DFT results

With MACE-MPA-0+D3(BJ) (machine-learned potential), we obtain for orthorhombic KNbO3 (starting from the Pm structure) a formation energy from the elements of -2.7 eV/atom. In the lab, it shows a formation enthalpy of -1336 kJ/mol (orthorhombic perovskite, powder, 298 K, oxide melt solution calorimetry with thermochemical cycle).
With MACE-MPA-0 (machine-learned potential), we obtain for Pb2ScNbO6 (Amm2) a bulk modulus of 93 GPa.
Calculations on ordered Ba0.5Sr0.5Hf0.5Ti0.5O3 (F-43m) with LDA (remark: doubtful) yield a harmonic mean of the directional hole effective masses of 1.129 m₀.
Calculations on Cd2Au (I4/mcm) with LDA yield a density of 11.96 g/cc, an average nearest-neighbor distance of 2.789 Å, an a-axis lattice constant of 6.601 Å, a unit-cell edge length c of 5.378 Å and a Cd-site bond length averaged over the 15 nearest neighbours of 3.221 Å.
Calculations on SrMn2O4 (C2/c) (uniaxial strain ∥ [100]: +0.5%) with PET-OMat-S (machine-learned potential) yield an atomic volume of 13 A^3/atom.
With PBE, we obtain for WTaSi4 (Cmme) a formation energy from the elements of -0.4 eV/atom.
Calculations on CuO (P4_2/mmc) (+1.5% (001) biaxial strain) with PBE yield a lowest ω_opt(Γ) (< 0 if imaginary) of 176.5 cm^-1.
With SCAN, we obtain for PtNiGeSi (Pm) a calculated energy gap of 0.0 eV.
Calculations on MgAg (R-3m) (-1.5% (0001) biaxial strain) with EAM (force field) (remark: doubtful: it relaxed to a cell whose proportions differ from the given one's by over 8%) yield a strain-induced change in total energy of 3.764 meV per atom and a mean biaxial stress (tension positive) of -2.162 GPa.
Calculations on ZrNb3Si2C6 (P3m1) with PBE yield an atomic volume of 13 A^3/atom.
Calculations on Ti4CN3 (Cmmm) with r2SCAN+rVV10 yield a N(E) within ~0.2 eV of EF of 0.356 states/eV per atom.
With GW (G0W0 from PBE), we obtain for fluorite-type SrF2 a calculated energy gap of 10.2 eV.
Calculations on RbMg2AsSe (I-4m2) with MACE-MPA-0 (machine-learned potential) yield an isotropic shear modulus μ (Hill approximation) of 6.31 GPa, a Hill-averaged Young's modulus of 17.73 GPa, an elastic stiffness coefficient c11 of 48.68 GPa, an elastic stiffness coefficient c12 of 27.97 GPa, an elastic stiffness coefficient c13 of 18.09 GPa and an elastic stiffness coefficient c33 of 56.09 GPa.
Calculations on ordered W0.5Mo0.5B2 (P-3m1) (-1.2% (0001) biaxial strain) with PBEsol yield an a-axis lattice constant of 2.966 Å, a unit-cell edge length c of 28.00 Å, a density of 10.06 g/cc, an average nearest-neighbor distance of 1.918 Å, a smallest first-neighbour distance of boron of 1.712 Å and a longest B–X distance (X = first-shell neighbor) of 1.829 Å.
Calculations on ordered Mg2HfSn0.5Si0.5N4 (P1) with SevenNet-0+D3(BJ) (machine-learned potential) yield an isotropic shear modulus μ (Hill approximation) of 56.88 GPa, a Hill-averaged Young's modulus of 150.7 GPa, a Poisson's ratio (Hill) of 0.324, a polycrystalline longitudinal elastic wave velocity vl of 6.205 km/s, a transverse acoustic velocity vT in polycrystalline form of 3.164 km/s and a θD from the mean sound velocity of 448.6 K.
With LDA, we obtain for CoNi3Si8 (Pmmm) (P = 15 GPa) an atomic volume of 12 A^3/atom.
With HSE06@PBE, we obtain for ordered InGa0.5Al0.5S3 (P-6m2) (P = 0.5 GPa) a calculated energy gap of 1.2 eV.
With r2SCAN, we obtain for AgCu2In (P3m1) (remark: doubtful: it includes the strain energy of another functional's geometry) a formation energy from the elements of 0.1 eV/atom.
With rVV10, we obtain for hexagonal WS2 a harmonic mean of the directional hole effective masses of 0.677 m₀, an isotropic shear modulus μ (Hill approximation) of 39.00 GPa, a Hill-averaged Young's modulus of 96.17 GPa, an elastic stiffness coefficient c11 of 226.6 GPa and an elastic stiffness coefficient c12 of 53.18 GPa. Experimentally, WS2 (P63/mmc) has a Young's modulus of 302.4 GPa (monolayer). Experimentally, WS2 (single layer, P63/mmc) has a hole mass of 0.4 m_e (monolayer, film, 110 K, ARPES).
Calculations on ordered Mg0.25Zn0.75Se (Pm-3m) with PBE yield a lowest ω_opt(Γ) (< 0 if imaginary) of 57.41 cm^-1.
With PBEsol, we obtain for LuGa2AlSe6 (R3) an atomic volume of 22 A^3/atom.
Calculations on ordered Sb2P1.5As1.5Al (P3m1) (P = 1 GPa) with PBE+D3(BJ) yield a dilatation ΔV/V of -4.570 %.
Calculations on AgIn (Imma) with PET-MAD-S 1.6 (machine-learned potential) (remark: doubtful: it relaxed to a cell whose proportions differ from the given one's by over 8%) yield a formation energy from the elements of 0.0 eV/atom.
With PBE, we obtain for FePtNi6 (P4/mmm) an atomic volume of 12 A^3/atom.
Calculations on ZrTiH2 (Pm) with PET-MAD-S 1.6 (machine-learned potential) yield a bulk modulus of 104 GPa.
Calculations on ordered Hf0.75Zr0.25O2 (C2/m) with LDA yield an atomic volume of 12 A^3/atom.
With PBEsol, we obtain for MoRu4 (P-6m2) (-2% (0001) biaxial strain) a strain along the (0001) plane normal of 1.288 %.
With PBEsol, we obtain for ordered Cd0.25Zn0.75O (R3m) (+1.5% (0001) biaxial strain) (remark: doubtful: the gap is so narrow that the bands may be crossed or inverted) a calculated minimum direct band gap of 0.076 eV. Measurements on Cd0.25Zn0.75O (alloy, P63mc) find a band gap of 2.46 eV (film, near-band-edge luminescence).
With PET-OMat-S (machine-learned potential), we obtain for ZrGeSi2O8 (P2/m) (+2% (100) biaxial strain) an atomic volume of 10 A^3/atom.
With LDA, we obtain for B2 RuGa (Pm-3m) a N(E) within ~0.2 eV of EF of 0.857 states/eV per atom, a mean carrier speed at the Fermi energy of 5.009 10⁵ m/s, an isotropic shear modulus μ (Hill approximation) of 106.8 GPa, a Hill-averaged Young's modulus of 279.9 GPa, an elastic stiffness coefficient c11 of 355.3 GPa and an elastic stiffness coefficient c12 of 191.4 GPa.
Calculations on ordered Ta0.5Nb0.5P (Imm2) (-1.2% (010) biaxial strain) with r2SCAN (remark: without LO-TO splitting) yield a maximum zone-center phonon frequency (no LO-TO splitting) of 407 cm^-1.
Calculations on WMo5 (P4/mmm) (uniaxial strain ∥ [001]: -2.4%) with MACE-MPA-0 (machine-learned potential) yield an atomic volume of 16 A^3/atom.